| Formula | Symmetry | Case | lab value | Functional | Remark | Result |
|---|---|---|---|---|---|---|
| Fe7Co | Im-3m | uniaxially strained by -1% along [110] | - | MACE-MPA-0 (machine-learned potential) | - | strain-induced change in total energy 1.008 meV/atom; tension-positive uniaxial stress -2.708 GPa |
| K2TaCl6 | Fm-3m | - | - | DFT (LDA) | - | electronic DOS in a window of about ±0.2 eV centered on the Fermi energy 0.683 states/eV per atom |
| B2 CoFe | Pm-3m | - | saturation moment per atom = 2.42 μB (magnetization) | r2SCAN+rVV10 | - | magnetization M 2.40 μB/atom |
| Pb2GeSi | C2/m | - | - | PET-OMat-S (machine-learned potential) | - | lowest Γ-point phonon frequency excluding acoustic modes (imaginary reported as negative) 15.61 cm-1 |
| AuCu3O2 | R-3m | - | - | DFT-PBEsol | without LO-TO splitting | maximum zone-center phonon frequency (no LO-TO splitting) 657 cm-1 |
| Cu2AuGa | Fm-3m | - | - | DFT-PBEsol | - | ρ 11.93 g cm⁻³; mean nearest-neighbor separation 2.611 Å; lattice constant a 6.030 Å; avg. NN distance at the Au site (8 neighbors) 2.611 Å |
| SiGe | Pmma | - | Si0.5Ge0.5 (alloy, amorphous): optical gap = 1.43 eV (film, hydrogenated a-Si,Ge:H, about 50 at.% Ge, magnetron sputtered, Tauc plot) | DFT-PBE | - | calculated VBM–CBM gap 0.38 eV |
| PbSnS2 | R-3m | - | PbSnS2 (teallite, Pnma): density = 6.36 g/cm³ (measured on mineral) | DFT-PBE | - | ρ 6.244 g cm⁻³; mean nearest-neighbor separation 2.944 Å; lattice constant a 4.185 Å; c 20.51 Å; avg. NN distance at the Sn site (6 neighbors) 2.928 Å |